Simulation summary

formula & space group & case & theory & remark & result & measured \\
\hline
hcp Ag & P63/mmc & - & GGA-PBE & without LO-TO splitting & highest phonon wavenumber at q = 0 (without LO–TO splitting) 168 cm^-1 & - \\
Pt2Si & I4/mmm & - & GGA-PBEsol & - & lowest q = 0 optical phonon frequency ν$_{opt}$ (minus sign if imaginary) 136.9 cm^-1 & - \\
orthorhombic ordered Cd$_{0.2}$Zn$_{0.8}$S$_{0.2}$Te$_{0.8}$ & Imm2 & - & GGA-PBEsol & - & formation enthalpy -0.3 eV per atom & - \\
tetragonal Au$_2$InSb & P4/mmm & - & r²SCAN & - & average Fermi velocity 9.125 10⁵ m/s & - \\
hexagonal Nb$_4$VSe$_8$ & P6$_3$/mmc & - & GGA-PBEsol & - & magnetic moment per atom 0.1 μ_B/atom & - \\
rhombohedral GaPSe$_3$ & R-3 & - & LDA & - & lowest q = 0 optical phonon frequency ν$_{opt}$ (minus sign if imaginary) -47.47 cm^-1 & - \\
hexagonal La2O3 & P-3m1 & - & r²SCAN & - & arithmetic mean of the Voigt and Reuss shear moduli 39.57 GPa; polycrystalline Young's modulus (Hill) 107.2 GPa; C$_{11}$ 211.1 GPa; C$_{12}$ 129.6 GPa; C$_{13}$ 85.72 GPa & - \\
monoclinic ordered Ge$_{0.5}$Si$_{2.5}$N$_4$ & Pm & shear strain of +6.75% between the [010] and [001] directions & HSE06@PBE & - & calculated direct gap E$_g$,dir 5.765 eV & - \\
ZnIn2S4 & - & sheet, -3% uniaxial strain along a shortest lattice vector & LDA & doubtful & E$_{vac}$ − E$_F$ 6.7 eV & - \\
orthorhombic BaSi$_6$N$_8$ & Imm2 & shear strain of +3.6% between the [001] and [010] directions & r²SCAN & - & average electron effective mass 1.10 m_e & - \\
orthorhombic Ta$_7$TiC$_8$ & Pmmm & +0.8% (001) biaxial strain & GGA-PBE & - & average DOS within approximately ±0.4 eV of the Fermi level 0.316 states/eV per atom; E$_{strain}$ 2.905 meV/atom; average in-plane stress (σ$_{xx}$ + σ$_{yy}$)/2 (tensile > 0) 5.287 GPa & - \\
hexagonal Pd$_4$GePb & P-6m2 & - & r²SCAN & - & calculated E$_g$ 0.0 eV & - \\
fluorite calcium fluoride & - & +2.4% (001) biaxial strain & PET-OMat-S+D3(BJ) (machine-learned potential) & - & E$_{strain}$ 8.526 meV/atom; average in-plane stress (σ$_{xx}$ + σ$_{yy}$)/2 (tensile > 0) 4.022 GPa & - \\
Ba4Bi2O & I4/mmm & - & GGA-PBEsol & - & theoretical density 6.361 g/cm^3; nearest-neighbor distance averaged over all atoms 3.029 Å; lattice parameter along the a axis 5.290 Å; c-axis lattice parameter 18.34 Å; average of the 9 shortest interatomic distances from the Bi site 3.703 Å & a = 5.266 Å (single crystal, 298 K, single-crystal X-ray diffraction) \\
B1 potassium bromide & - & - & SevenNet-0+D3(BJ) (machine-learned potential) & - & bulk modulus B$_0$ 16 GPa & bulk modulus 15 GPa (adiabatic) \\
3R-molybdenum disulfide & R3m & - & optB88-vdW & without LO-TO splitting & highest phonon wavenumber at q = 0 (without LO–TO splitting) 448 cm^-1 & MoS2 (P63/mmc): highest zone-centre phonon 470 cm⁻¹ (300 K, infrared reflectivity) \\
orthorhombic Co$_3$NiAl$_2$ & Amm2 & - & GGA-PBEsol & - & V/N 11 Å³ per atom & - \\
rocksalt gallium nitride & - & - & PET-OMat-S (machine-learned potential) & - & V/N 10 Å³ per atom & GaN (P63mc): volume 11.52 Å³/atom (diffraction) \\
orthorhombic GaAl$_2$P$_3$ & Cmc2$_1$ & Cmc21 configuration, 33% heteroatomic pairs & GGA-PBE & - & calculated E$_g$ 1.8 eV & - \\
Pt3Fe2Ni5 & P4/mmm & - & GGA-PBEsol & - & magnetic moment per atom 0.9 μ_B/atom & - \\
rocksalt lanthanum arsenide & Fm-3m & - & GGA-PBEsol & doubtful & average DOS within approximately ±0.2 eV of the Fermi level 0.115 states/eV per atom & - \\
orthorhombic Co$_5$Ni$_3$Ge$_4$ & Pmm2 & - & GGA-PBEsol & - & magnetic moment per atom 0.1 μ_B/atom & - \\
hexagonal PbSi$_2$C$_3$ & P6$_3$mc & (11-20) in-plane biaxial strain of +3%, no out-of-plane cell relaxation & GGA-PBEsol & - & E$_{strain}$ 28.61 meV/atom; average in-plane stress (σ$_{xx}$ + σ$_{yy}$)/2 (tensile > 0) 11.36 GPa & - \\
nickel iodide (NiI$_2$) & - & sheet & GGA-PBE & doubtful & average electron effective mass 0.96 m_e & - \\